When Sr3SnO (Pm-3m) is measured, a = 5.137 Å (300 K, synchrotron powder XRD) and the density is 4.78 g/cm³ (perovskite type). antiperovskite Sr3SnO (space group Pm-3m) was studied in PBEsol, where its lattice constant a equals 5.099 Å, its density equals 4.979 g/cm³ and its mean distance to the nearest neighbour equals 2.761 Å.
Within LDA, NbVO4 (space group Cmmm) is found to have a density of states at the Fermi level of 0.584 states/eV per atom, a spin polarisation near the Fermi level of 82.31 % and a largest spin moment on one atom of 1.165 μB.
Within PBEsol, cubic perovskite TaSrO3 is found to have a volume of 13.0 Å³/atom.
SnTiZr2Te8 (space group P2/m) was studied in WC, where its formation energy equals -0.63 eV/atom.